1. SbNiS<sub>3</sub> [C2/m, no. 12], under 4.5 GPa: r2SCAN+rVV10 mean atomic volume 18.1 Å^3/atom
2. W<sub>8</sub>CoNiSi<sub>2</sub> [P422, no. 89], -4.5% isotropic strain within the (001) plane: DFT (PBEsol) mean atomic volume 13.4 Å^3/atom
3. ordered ZnGa<sub>0.5</sub>In<sub>1.5</sub>O<sub>4</sub> [R-3m, no. 166], +1.2% isotropic strain within the (0001) plane: PET-OMat-S (machine-learned potential) mean atomic volume 12.8 Å^3/atom
4. Cs<sub>6</sub>Fe<sub>2</sub>O<sub>5</sub> [C2/m, no. 12]: PBE+U mean atomic volume 27.1 Å^3/atom
5. rock-salt lead(II) telluride [Fm-3m, no. 225], under 0.5 GPa: DFT (PBEsol) mean atomic volume 33.1 Å^3/atom; vs measured: PbTe (Fm-3m) at ambient pressure: volume = 33.36 Å³/atom (120 K, diffraction)
6. Mg<sub>6</sub>LuSc [P-6m2, no. 187]: DFT (PBEsol) mean atomic volume 23.1 Å^3/atom
7. ScZnAlO<sub>4</sub> [R3m, no. 160], +1.5% isotropic strain within the (0001) plane: PET-OMat-S (machine-learned potential) mean atomic volume 11.3 Å^3/atom
8. ordered Mg<sub>0.5</sub>Cd<sub>0.5</sub>Ga<sub>2</sub>O<sub>4</sub> [F-43m, no. 216], -1% isotropic strain within the (001) plane: DFT (PBE) mean atomic volume 11.3 Å^3/atom
9. L12 PdAu3 [Pm-3m]: PET-OMat-S (machine-learned potential) mean atomic volume 17.2 Å^3/atom
10. Cd3S2Se [I-4m2]: Stillinger-Weber (force field) mean atomic volume 25.8 Å^3/atom
11. TaHfC<sub>2</sub> [P-3m1, no. 164]: DFT (LDA) mean atomic volume 12.0 Å^3/atom
12. ordered InP<sub>0.25</sub>As<sub>0.25</sub>Sb<sub>0.5</sub> [I-4, no. 82], -0.75% isotropic strain within the (001) plane: DFT (LDA) mean atomic volume 29.5 Å^3/atom